A neutral Al vacancy (VAl) (site 2 of 7) in GaAl$_7$Sb$_8$ (P1) (calculated in a cell of 48 atoms) was studied in HSE06, where its computed widest gap near the Fermi level equals 1.302 eV and its computed gap between filled and empty levels equals 0.000 eV.
A neutral Ti-on-Zr antisite (TiZr) in a sheet of ZrTiI$_4$ (calculated in a cell of 36 atoms) was studied in r²SCAN+D3(BJ)-ATM, where its electron affinity equals 4.02 eV.
An Al atom occupying a Si lattice site (AlSi) in Sr$_2$AgGeSi$_2$ (Fmmm) (substituted fraction x = 1/8) was studied in LDA, where its density of states within about 0.4 eV of the Fermi level equals 0.301 states/eV per atom.
Within r2SCAN, Li substituting for Ni (next to 3 Co and 9 Ni) in FeCo2Ni4 (R3m) (25% Li) is found to have a density of states within about 0.4 eV of the Fermi level of 0.806 states/eV per atom, a spin polarisation near the Fermi level of -66.10 %, a net spin moment of the cell of 8.491 μB and a largest spin moment on one atom of 2.894 μB.
A Sb atom occupying a Bi lattice site (SbBi) in Sr$_3$BiO$_6$ (R$\bar{3}$) (substituted fraction x = 1/4) was studied in PBEsol, where its substitution energy equals -2.51 eV.
A sheet of AsSe2 (C2) (2 layers) was studied in r2SCAN (remark: doubtful), where its ionization energy equals 5.37 eV.
The (001) surface of Y3Fe4Ga4 (I-43m) (10.9 Å film) was studied in r2SCAN (remark: doubtful: it includes the strain energy of another functional's geometry), where its surface energy equals 1.51 J/m2.
Within PET-OMat-S (machine-learned potential), Ag2Cd4InGaSe8 (Amm2) is found to have a bulk modulus of 45 GPa.
The (100) surface of SrAu2Zn2 (P4/nmm) (4.5 Å film) was studied in r2SCAN, where its surface energy equals 0.79 J/m2.
Within HSE06+D3(BJ), W$_3$Se$_5$S (Cm) is found to have a computed band gap of 1.48 eV.
TiSn2S2Se4 (C2/m) was studied in rVV10, where its lowest optical phonon at the zone centre (negative if imaginary) equals -37.55 cm⁻¹.
Fe$_8$Ni$_2$InGa$_3$ (Pm) was studied in PBEsol+DMFT, where its computed band gap equals 0.00 eV.
Within r2SCAN, Ni$_2$Se$_3$(0001) surface (R$\bar{3}$c) (10.4-Å-thick slab) is found to have a density of states within about 0.4 eV of the Fermi level of 0.615 states/eV per atom.
In$_2$SiS$_2$Se (P$\bar{1}$) was studied in HISS, where its computed band gap equals 1.84 eV.
WGe2 (I4/mmm) was studied in r2SCAN, where its volume equals 15.1 Å³/atom.
Within HSE06, Ge$_5$S$_2$Se$_2$Te(11$\bar{2}$0) surface (R3m) (7.8-Å-thick slab) is found to have an ionization energy of 5.22 eV.
Within TM, a slab model of the (110) surface of CsH$_2$N (around 10 Å in thickness, indices relative to the ordered structure's axes) is found to have an ionization energy of 2.70 eV.
Within r2SCAN, a Tc atom occupying a Mn lattice site (TcMn) in a sheet of Mn$_2$CoO$_6$ (substituted fraction x = 1/8) (remark: doubtful) is found to have a net spin moment of the cell of 22 μB and a largest spin moment on one atom of 2.696 μB.
Within HISS, a free-standing 2D crystal of FeCuO (P4/nmm) (thickness of 2 layers) (remark: not the ground state; doubtful: the cells may be in different spin or electronic states, so their differences needn't come from the stated change) is found to have a net magnetic moment of 1.32 μB/atom.
A Pb atom occupying an Al lattice site (PbAl) (site 2 of 2) in InAl$_4$Te$_7$ (Pmn2$_1$) (substituted fraction x = 1/16) was studied in HSE06 (remark: doubtful: it includes the strain energy of another functional's geometry), where its substitution energy equals 0.16 eV.
Within r2SCAN, MgCd$_2$Zn$_3$O$_6$ (P31m) is found to have a lattice constant a of 5.816 Å, a lattice constant c of 5.395 Å, a density of 5.687 g/cm³, a mean distance to the nearest neighbour of 1.992 Å and a mean distance from Cd to its 4 nearest neighbours of 2.172 Å.
Within HISS+SOC, MgCd$_2$Zn$_2$S$_5$(010) surface (Cm) (7.9-Å-thick slab) (remark: doubtful: it includes the strain energy of another functional's geometry) is found to have a surface energy of 0.49 J/m2.
As substituting for Se in YSeF (P-6m2) (5.56% As) was studied in HSE06 (remark: doubtful: the cells may be in different spin or electronic states, so their differences needn't come from the stated change), where its computed widest gap near the Fermi level equals 1.508 eV.
Within HSE06, In$_4$P$_3$As (Pm) is found to have a computed widest gap near the Fermi level of 1.125 eV and a computed gap between filled and empty levels of 1.125 eV.
A neutral In vacancy (VIn) (next to 2 As and 2 N) in In$_2$Al$_2$NAs$_3$ (Amm2) (calculated in a cell of 32 atoms) was studied in r²SCAN-L, where its density of states within about 0.4 eV of the Fermi level equals 0.346 states/eV per atom.
Within BEEF-vdW, MgGa$_5$(110) surface (C2/m) (14.7-Å-thick slab) is found to have a work function of 4.34 eV.
Within DD-r²SCANH, a Sb atom occupying a Zn lattice site (SbZn) in AgZn$_2$InS$_4$ (I$\bar{4}$2m) (substituted fraction x = 1/10) (remark: doubtful) is found to have a computed widest gap near the Fermi level of 1.288 eV. In the lab, undoped Ag0.5In0.5ZnS2 (alloy) shows an optical gap of 1.95 eV (solid solution of ZnS and AgInS2).
Within MEAM (force field), the (001) surface of Pt5Ni7 (C2/m) (5.5 Å film) is found to have a surface energy of 1.93 J/m2.
Within PBEsol, a neutral O interstitial (O$_\text{i}$) in ZrTa$_3$C$_4$ (R$\bar{3}$m) (calculated in a cell of 32 atoms) is found to have a density of states within about 0.4 eV of the Fermi level of 0.285 states/eV per atom.
Within PET-MAD-S 1.6+D3(BJ) (machine-learned potential), InSe (C2/m) is found to have a bulk modulus of 28 GPa. When it is measured, the bulk modulus is 44 GPa (equation-of-state fit).
Ni$_8$In$_2$Bi (P4/mmm) was studied in LDA, where its density of states within about 0.4 eV of the Fermi level equals 1.087 states/eV per atom.
Within PBEsol, Sc$_2$ZrCo$_3$ (P$\bar{3}$m1) is found to have a lattice constant a of 4.391 Å and a lattice constant c of 10.74 Å.